MgMnSn (No. 129), lead on the tin site, 1 in 8 / PBEsol+DMFT / largest lasting moment of a d shell in the paramagnet: 3.498 μB / largest instantaneous moment of a d shell: 3.639 μB
YAuSi (P-6m2), (11-20) surface, 6.4 Å film / SevenNet-0 (machine-learned potential) / surface energy: 1.12 J/m2
Zr3AlS (Cmcm) / LDA / density of states within about 0.4 eV of the Fermi level: 0.712 states/eV per atom
Ag4AlZn2 (No. 65), neutral silver self-interstitial, 28-atom cell, from the pure elements / PET-OMat-S (machine-learned potential) (remark: doubtful: the cells may differ in a second way, such as a distortion that only some of them made, so their differences needn't come from the stated change) / formation energy: -0.35 eV
MoSSe, chlorine on the sulfur site in a sheet, 1 in 12 / PET-OMat-S (machine-learned potential) / substitution energy: 0.28 eV
Ga2Rh2Y (No. 129), (100) facet, 8.4 Å film / BLYP / work function: 3.66 eV
LaAgO (P4/nmm) / MACE-MPA-0 (machine-learned potential) / bulk modulus: 53 GPa
PdNb2S2Se4 (C2/m) / optB88-vdW (remark: doubtful: it includes the strain energy of another functional's geometry) / formation energy: -0.80 eV/atom
Hf4N5Nb (No. 87) / SevenNet-l3i5 (machine-learned potential) / volume: 11.5 Å³/atom
Br5Ca4P (No. 12), germanium on the phosphorus site, 1 in 4 / r²SCAN / net spin moment of the cell: 1 μB / largest spin moment on one atom: 0.414 μB
Al2Ti3Zn (No. 123), silicon on the aluminum site, 1 in 18 / PBEsol / substitution energy: -0.51 eV
ordered Cd0.75Zn0.25Te0.25Se0.75 (No. 8) / Stillinger-Weber (force field) / transverse speed of sound in a polycrystal: 2.249 km/s / elastic Debye temperature: 246.1 K
MoTa4 (No. 87) / PBEsol+DMFT / largest lasting moment of a d shell in the paramagnet: 0.051 μB / largest instantaneous moment of a d shell: 1.700 μB / mass enhancement of the quasiparticles: 1.011
InGa2AlSb4 (I-42m), Si substituting for Al, 1 in 5 / PET-MAD-S 1.6 (machine-learned potential) / substitution energy: 0.93 eV
In4NiSr (No. 63) / r²SCAN / density of states within about 0.4 eV of the Fermi level: 0.388 states/eV per atom
NiTi4Zn (No. 123), (110) facet, 8.4 Å film / r2SCAN+rVV10 / density of states within about 0.2 eV of the Fermi level: 0.825 states/eV per atom / largest spin moment on one atom: 1.132 μB
As2Ga2InSb (No. 8), (010) facet, 4.2 Å film / optPBE-vdW (remark: doubtful: it includes the strain energy of another functional's geometry) / surface energy: 0.47 J/m2
Al6Ni5Pt (No. 65) / r²SCAN / volume: 12.2 Å³/atom
Cu2NiAsS4 (I-42m) / vdW-DF3-opt2 / density of states within about 0.4 eV of the Fermi level: 0.544 states/eV per atom
SV2 (No. 129), atomically thin sheet, 3 layers / LDA / density of states within about 0.2 eV of the Fermi level: 0.752 states/eV per atom
CoPd2 (No. 71), (001) facet, 12.1 Å film / MEAM (force field) / surface energy: 1.95 J/m2
Y3SbO6 (R-3) / PBEsol / formation energy: -2.99 eV/atom
In3Ru (No. 62), (100) facet, 10.9 Å film / PBEsol / surface energy: 1.39 J/m2
ordered Sc0.875Al0.125N (No. 47) / r²SCAN / lattice constant a: 3.148 Å / lattice constant b: 6.289 Å / lattice constant c: 8.908 Å
HfTaSn2S8 (C2/m), Sb substituting for Sn, 1 in 4 / rev-vdW-DF2 / density of states within about 0.4 eV of the Fermi level: 0.309 states/eV per atom
In3S6Sc (No. 11) / r2SCAN+D3(BJ)-ATM / formation energy: -1.13 eV/atom
Zn2SiO4 (I-42m) / MACE-MPA-0 (machine-learned potential) / volume: 12.9 Å³/atom [experiment: Zn2SiO4 (R-3): volume 12.52 Å³/atom (diffraction)]
HgSe2TeZn2 (No. 156), (11-20) facet, 8.4 Å film / Stillinger-Weber (force field) / surface energy: 0.69 J/m2
Al2Cu3InSe6 (No. 5) / optB88-vdW / formation energy: -0.47 eV/atom
As2Mg (No. 64) / r²SCAN / density: 4.458 g/cm³ / mean distance to the nearest neighbour: 2.535 Å / lattice constant a: 7.905 Å / lattice constant b: 8.605 Å / lattice constant c: 11.44 Å / mean distance from As to its 7 nearest neighbours: 2.902 Å
L12 NbRu3 (Pm-3m), Si substituting for Nb, 25% Si / MVS / density of states within about 0.4 eV of the Fermi level: 1.031 states/eV per atom
Ba5Ag (P4/mmm), (110) surface, 11.7 Å film / BEEF-vdW / work function: 2.49 eV